Calculated properties

## Ta2BP, (11-20)-oriented slab, approximately 8 Å thick, indexed in the unit cell of the ordered structure
r2SCAN+SOC results
E_vac − E_F: 4.41 eV

## RuNi3 [Pmmn, #59]
LDA results
average DOS within approximately ±0.2 eV of the Fermi level: 1.812 states/eV per atom

## Li4GeSiS6 [Cm, #8]
MACE-MPA-0 (machine-learned potential) results
remark: without LO-TO splitting
highest optical phonon frequency at Γ: 544 cm-1

## TiSSe [P3m1, #156], free-standing 2D crystal, 1-layer
PBE+D3(BJ) results
average DOS within approximately ±0.2 eV of the Fermi level: 0.264 states/eV per atom

## Na2CoGaO4 [C2/m, #12], (010) slab, thickness t = 7.3 Å
SevenNet-l3i5 (machine-learned potential) results
surface energy γ: 0.79 J/m^2

## Pd6AlBBi [P-6, #174], neutral palladium vacancy (V_Pd) (10-fold site), pure-element reservoirs, 27-atom supercell
r²SCAN results
E_f: 1.36 eV

## ordered Ga0.5Al0.5N [Pmc21, #26], (010) slab, thickness t = 16.3 Å
GGA-PBE results
E_vac − E_VBM: 5.81 eV

## hexagonal lanthanum trichloride
r²SCAN results
lattice parameter along the a axis: 7.531 Å
cell parameter along the c axis: 4.372 Å
mass density: 3.792 g cm⁻³
mean NN distance: 2.953 Å
separation of the closest pair of atoms: 2.953 Å
lab value: a = 7.478, c = 4.375 Å, density = 3.79 g/cm³ (hexagonal)

## chalcopyrite copper indium disulfide [I-42d, #122], (110) slab, thickness t = 3.9 Å
GGA-PBEsol results
CBM depth below vacuum: 4.02 eV
lab value: CuInS2 (chalcopyrite, I-42d): electron affinity = 4.04 eV

## Mo3WS4Se4 [R3m, #160]
r²SCAN results
remark: doubtful: it includes the strain energy of another functional's geometry
E_f: -0.83 eV per atom

## 3R-WS2 [R3m], sheet, 1 layer
PET-MAD-S 1.6+D3(BJ) (machine-learned potential) results
cleavage energy E_cl: 0.50 J/m^2

## BaAg2As2 [I4/mmm, #139], (100) slab, thickness t = 9.0 Å
GGA-PBEsol results
E_vac − E_F: 3.49 eV

## BaSr3Sn4O8 [P1, #1]
GGA-PBEsol results
calculated energy gap: 1.55 eV

## InAlGa2S6 [Cm, #8]
PW91 results
calculated direct band gap: 1.534 eV

## MgAl2H8 (magnesium aluminium hydride), free-standing 2D crystal
HSE06@PBE results
calculated maximum bandgap in the neighbourhood of the Fermi energy: 6.003 eV
calculated gap between the highest occupied and lowest unoccupied levels: 6.003 eV

## SnGe2C3 [Imm2, #44], (010) slab, 15.0-Å-thick slab passivated with hydrogen
GGA-PBEsol results
E_vac − E_VBM: 4.24 eV

## ordered WSe1.75S0.25, substitutional antimony impurity at the tungsten site (Sb_W) (next to 6 Se) in a sheet, 8.33% Sb substitution
HSE results
remark: doubtful: the k-mesh, or the interpolation on it, may be too coarse
calculated gap between the highest occupied and lowest unoccupied levels: 0.436 eV

## gamma-TaNO, (001) slab, thickness t = 12.9 Å
PET-MAD-S 1.6 (machine-learned potential) results
surface energy γ: 1.22 J/m^2

## In2AlGaN4 [Pm, #6], neutral indium on the gallium site (In_Ga), pure-element reservoirs, 32-atom supercell
MACE-MPA-0 (machine-learned potential) results
E_f: 1.31 eV

## Na2TaNbO6 [R-3, #148], neutral sodium on the tantalum site (Na_Ta), supercell of 40 atoms
B3LYP results
calculated maximum bandgap in the neighbourhood of the Fermi energy: 2.286 eV
calculated gap between the highest occupied and lowest unoccupied levels: 0.000 eV
net spin magnetic moment per cell: 4 μB
largest single-site spin moment (m_max): 0.427 μB

## zinc-blende Si0.5Ge0.5, (110) slab, 11.8-Å-thick slab passivated with hydrogen
LDA results
calculated direct band gap: 0.855 eV

## Si2GeSn [R3m], P substituting for Si (next to 1 Ge and 3 Sn), 1 in 14
GGA-PBE results
calculated gap between the highest occupied and lowest unoccupied levels: 0.000 eV

## NbV, (010) film, about 14 Å thick ({110} on the underlying cubic axes)
GGA-PBE results
average DOS within approximately ±0.2 eV of the Fermi level: 1.458 states/eV per atom

## InGaAl2O6 [Cm, #8]
LDA results
calculated maximum bandgap in the neighbourhood of the Fermi energy: 2.690 eV
calculated gap between the highest occupied and lowest unoccupied levels: 2.690 eV

## VMoN2 [P63/mmc, #194], (10-10) slab, thickness t = 12.1 Å
r²SCAN results
E_vac − E_F: 4.64 eV

## FeCo8Se6S2 [I4/mmm, #139]
GGA-PBE results
average DOS within approximately ±0.4 eV of the Fermi level: 0.552 states/eV per atom

## α-GeSe [Pnma], sheet, 2 layers
PBE0@PBE results
calculated direct band gap: 2.179 eV
lab value: GeSe (Pnma): smallest direct gap = 1.52 eV (nanostructure, 4 layers, diffuse reflectance)

## SnSSe [Cm, #8], free-standing 2D crystal, 2-layer slab
r2SCAN+D3(BJ) results
hole effective mass (harmonic mean over directions): 0.372 mₑ

## 211 MAX phase Nb2AlC, (10-10) slab, thickness t = 10.8 Å
GGA-PBE results
mean NN distance: 2.316 Å
height difference between the highest and lowest nuclei in the film: 9.439 Å
separation of the closest pair of atoms: 2.124 Å

## Ga4Te2SeS [P3m1]
PET-OMat-S+D3(BJ) (machine-learned potential) results
remark: doubtful: the cell and its end members may not have kept one structure
ΔH_mix relative to Ga2TeSe (P-6m2) and Ga2TeS (P-6m2): 2.097 meV/atom

## γ-phosphorus(V) nitride, (100) slab, thickness t = 3.9 Å
LAK results
E_vac − E_VBM: 5.13 eV

## GaAlO3 [R-3]
WC results
calculated direct band gap: 3.813 eV
lab value: GaAlO3 (alloy, R-3c): band gap = 6.45 eV (film, XPS energy-loss onset)